First-principles data

PBEsol predicts that α-lanthanum metaborate (-1.2% isotropic strain within the (001) plane) has a maximum first-shell bond length around oxygen of 1.488 angstrom and a (001) out-of-plane strain of 1.207 %.
AM05 gives the sodium silver lutetium oxide NaAgLu₂O₄ [I4̄m2, No. 119] a directional harmonic mean hole mass ⟨1/mh*⟩⁻¹ of 1.242 m_0.
LDA gives Na3Ag2 [P4/mmm] (at 2 GPa) a cell volume per atom of 20 Å³ per atom.
MACE-MPA-0 (machine-learned potential) gives the titanium platinum telluride TiPtTe₄ [P2/m, No. 10] (remark: doubtful: it includes the strain energy of another functional's geometry) a heat of formation of -0.5 eV per atom.
GW (G0W0 from PBE) gives K2BrI [P4/mmm] (+6.75% shear strain between [100] and [001]) a calculated VBM–CBM gap of 5.1 eV.
PBE+D3(BJ) gives TiF2Br2 [Cmmm] a frequency of the lowest Γ-point optical mode (negative values denote imaginary frequencies) of 47.09 1/cm.
PET-OMat-S+D3(BJ) (machine-learned potential) gives MgMnTe2 [P3m1] (on the lattice of MgZnTe2) a frequency of the lowest Γ-point optical mode (negative values denote imaginary frequencies) of 22.24 1/cm.
LDA gives WGe₂SiO₈ [Cmm2, No. 35] a density of states N(E) averaged over approximately EF ± 0.4 eV of 0.217 states/eV per atom.
LDA gives an atomically thin sheet of chromium thiobromide (CrSBr) a calculated VBM–CBM gap of 0.3 eV.
PBEsol gives Sn₂Si₂CGe₃ [Amm2, No. 38] (+1% axial strain in the [010] direction) a density of states N(E) averaged over approximately EF ± 0.2 eV of 0.189 states/eV per atom, an E_strained − E_unstrained of 0.328 meV per atom and a uniaxial stress (+ tensile, − compressive) of 0.627 GPa.
HSE06@PBE predicts that the lutetium silver selenide LuAgSe₂ [P2₁2₁2₁, No. 19] (+1.2% axial strain in the [100] direction) has a calculated VBM–CBM gap of 2.2 eV.
LDA gives Bi2TeSe [P3m1] (remark: doubtful: it includes the strain energy of another functional's geometry) a heat of formation of -0.3 eV per atom.
MACE-MPA-0 (machine-learned potential) predicts that the silver zinc oxide Ag₂ZnO₂ [P2₁/c, No. 14] has a heat of formation of -0.6 eV per atom.
LDA predicts that ordered Ga₀.₁₂₅Al₀.₈₇₅P [R3m, No. 160] has a calculated VBM–CBM gap of 1.4 eV.
PET-OMat-S (machine-learned potential) predicts that HfSiO4 [P-421m] (at 2.5 GPa) has a cell volume per atom of 10 Å³ per atom. In experiments on HfSiO4 (I41/amd) at ambient pressure, the volume is 10.73 Å³/atom (diffraction).
MACE-MPA-0 (machine-learned potential) predicts that copper cobalt tin selenide (Cu₂CoSnSe₄) [Fmm2, No. 42] (-1.5% axial strain in the [001] direction) has a cell volume per atom of 23 Å³ per atom. Experimentally, unstrained Cu2CoSnSe4 (I-42m) has a volume of 22.72 Å³/atom (diffraction).